DFT results

- CoAsTe (space group Pmn21, #31): PBEsol transverse speed of sound in a polycrystal 3.144 km/s, elastic Debye temperature 396.7 K
- WZ InP: PBEsol calculated band gap 0.63 eV; vs experiment: InP (P63mc): band gap = 1.42 eV (nanostructure, 300 K, photoluminescence)
- GdScO2 (space group R-3m), at 12 GPa: SCAN+rVV10 net magnetic moment 1.75 μB/atom
- Nb2BaO6 (space group C2/m, #12), -2.4% [001] uniaxial strain: HSE06 (remark: without LO-TO splitting) highest zone-center phonon frequency 881 cm-1
- SnAlRe (space group I4mm, #107): PBEsol (remark: doubtful: the gap is so narrow that the bands may be inverted) mean electron effective mass 0.39 m_e
- SrBaF2 (space group R-3m, #166): HSE12s shear modulus (Hill average) 16.83 GPa, Young's modulus (Hill average) 43.67 GPa, elastic constant C11 59.51 GPa, elastic constant C12 26.73 GPa, elastic constant C13 21.86 GPa, elastic constant C33 63.21 GPa
- SrB2SiS6 (space group P1, #1): PBEsol lowest optical phonon at the zone centre (negative if imaginary) 76.25 cm⁻¹, mean electronic relative permittivity 6.228, long-wavelength refractive index (mean over directions) 2.496
- Mg3GeO (space group Pm-3m, #221): PBEsol bulk modulus 80 GPa
- AgPd (space group Pmma, #51): PBEsol electron-phonon coupling constant λ 0.108, electrons' mean free path at 300 K 36.67 nm
- NaLiCdO2 (space group P3m1), +1.5% biaxial strain in the (11-20) plane: r²SCAN energy relative to the unstrained cell 2.158 meV/atom, mean in-plane stress, positive in tension 1.835 GPa
- NbBaSbO6 (space group Cm, #8): r²SCAN lowest optical phonon at the zone centre (negative if imaginary) 83.47 cm⁻¹, mean electronic relative permittivity 3.686, long-wavelength refractive index (mean over directions) 1.920
- Rh4Ti3HfAs4 (space group P-43m, #215): r²SCAN hole mass (harmonic mean over directions) 0.475 m_e, highest zone-centre vibration of the computed cell 278.8 cm⁻¹, energy of mixing from TiRhAs and HfRhAs in the F-43m structure 6.722 meV/atom
- Pd2LaCaSb2 (space group P-3m1, #164): PBEsol elastic constant C33 48.32 GPa, elastic constant C44 34.22 GPa, Poisson's ratio (Hill average) 0.318, longitudinal speed of sound in a polycrystal 3.717 km/s, transverse speed of sound in a polycrystal 1.922 km/s, elastic Debye temperature 222.2 K
- two-layer pseudowollastonite (CaSiO3): M06-SX calculated band gap 6.79 eV
- Cs2PdSe2 (space group Immm), on the lattice of Cs2PdS2: PBEsol lowest optical phonon at the zone centre (negative if imaginary) 38.02 cm⁻¹, mean electronic relative permittivity 7.050, long-wavelength refractive index (mean over directions) 2.655
- SnClI (space group Pnma, #62): HLE17 calculated smallest direct gap 3.150 eV
- BaYCuS3 (space group Cmcm), +1.12% shear strain between [001] and [010]: r²SCAN mean distance to the nearest neighbour 2.538 Å, shortest distance from Cu to its first shell of neighbours 2.326 Å, longest distance from Cu to its first shell of neighbours 2.400 Å
- AlRuZr (space group Cmcm, #63): HSE06 density of states within about 0.2 eV of the Fermi level 0.403 states/eV per atom
- HgCs2GeCl6 (space group Fm-3m, #225): PBEsol bulk modulus 33 GPa
- CoMgGe (space group P4/nmm, #129), +0.75% (001) biaxial strain: PBEsol density of states within about 0.2 eV of the Fermi level 0.650 states/eV per atom, energy relative to the unstrained cell 1.036 meV/atom, mean in-plane stress, positive in tension 1.222 GPa
- K3VO4 (space group I-42m): r²SCAN (remark: without LO-TO splitting) highest zone-center phonon frequency 830 cm-1
- Rh2W (space group Immm, #71), at the lattice parameters of WCo2: PBEsol+DMFT largest lasting moment of a d shell in the paramagnet 0.046 μB, largest instantaneous moment of a d shell 1.236 μB, mass enhancement of the quasiparticles 1.073
- CuPt3Y2 (space group R-3m, #166): PBEsol resistivity times mean free path, ρλ (in the basal plane) 18.14 10⁻¹⁶ Ω m², resistivity times mean free path, ρλ (along c) 9.904 10⁻¹⁶ Ω m², Poisson's ratio (Hill average) 0.302, longitudinal speed of sound in a polycrystal 4.506 km/s, transverse speed of sound in a polycrystal 2.401 km/s, elastic Debye temperature 306.8 K
- W2TiZrSi2 (space group P4mm, #99): r²SCAN volume 16.4 Å³/atom
- K2CdF6 (space group Fm-3m): WC (remark: doubtful: a missing or small moment may come from starting with too little spin, or none) density of states within about 0.2 eV of the Fermi level 0.906 states/eV per atom
- CuV3 (space group Cmmm, #65), pressurized to 20 GPa: r²SCAN longest distance from V to its first shell of neighbours 2.995 Å, change in volume -8.622 %
- IrO3 (space group P6322, #182): SCAN density of states within about 0.2 eV of the Fermi level 0.619 states/eV per atom
- MgHg2ZnTe4 (space group P3m1), +2.25% shear strain between [11-20] and [0001]: HSE06 calculated band gap 0.86 eV
- GaTaO4 (space group Cmmm): PBEsol0 calculated band gap 4.24 eV; vs experiment: GaTaO4 (P2/c): band gap = 4.61 eV (powder, diffuse reflectance)
- CdK2Cl2Br2 (space group I4/mmm, #139): SOGGA mean electron effective mass 0.44 m_e
- Ni2Al3 (space group Cmmm, #65): rev-vdW-DF2 (remark: doubtful: it includes the strain energy of another functional's geometry) formation energy -0.54 eV/atom; vs experiment: Ni2Al3 (hexagonal, P-3m1): formation enthalpy = -282.4 kJ/mol, or -0.5854 eV/atom (298 K)
- Bi4YLa3 (space group Cmmm, #65), under +6.75% shear between [100] and [001]: PBEsol (remark: without LO-TO splitting) highest zone-center phonon frequency 162 cm-1